First-principles data

formula  symmetry  system  measured  functional  computed widest gap near the Fermi level [eV]  computed gap between filled and empty levels [eV]
Zr3Ni4Bi2Sb2  Fmm2  -  -  r2SCAN+rVV10  0.589  0.589
wurtzstannite copper zinc silicon selenide  -  Ga_Cu, 1/8 substitution  undoped Cu2ZnSiSe4 (wurtz-stannite, Pmn21): band gap 2.15 eV (indirect, E perpendicular to c, extrapolated to 0 K)  HSE  1.622  1.622
La3CuSiS7  #173  -  -  HSE  2.679  2.679
4H-tin(IV) sulfide  -  -  band gap 2.22 eV (4-layer polytype, optical absorption)  rVV10  0.848  0.848